Simulation summary

Formula	Symmetry	Functional	Remark	Heyd–Scuseria–Ernzerhof (HSE06) energy gap E_g [eV]	lab value
LTO La₂NiO₄	-	HSE06	-	3.42	band gap 4.0 eV (charge-transfer gap from optical and X-ray absorption spectra)
gadolinium niobium hydride (GdNbH₈)	C2/c	HSE06	-	0.35	-
europium magnesium fluoride (EuMgF₄)	Cmc2₁	HSE06	-	3.01	-
iron vanadium oxide (FeVO₃)	Pnma	HSE06	-	0.83	-
V₂OSe₂	I4/mmm	HSE06	-	0.64	-
thallium copper nickel chloride (Tl₂CuNiCl₆)	P4/mmm	HSE06	-	1.11	-
LiSi₂BO₆	P1	HSE06	-	7.55	-
Ba2MnUO6	Fm-3m	HSE06	-	2.31	-
lithium iron oxide (Li₉Fe₅O₁₄)	C2	HSE06	-	1.37	-
lithium ferrite	F4̄3m	HSE06	-	2.44	Li0.5Fe2.5O4 (alloy, spinel): optical gap 2.4 eV (absorption edge, (111) epitaxial film on Al2O3 (0001))
barium samarium manganese oxide (BaSmMn₂O₅)	P4/mmm	HSE06	4f levels left out	0.00	-
cesium vanadium molybdenum oxide (CsVMo₂O₈)	P3̄m1	HSE06	-	2.46	-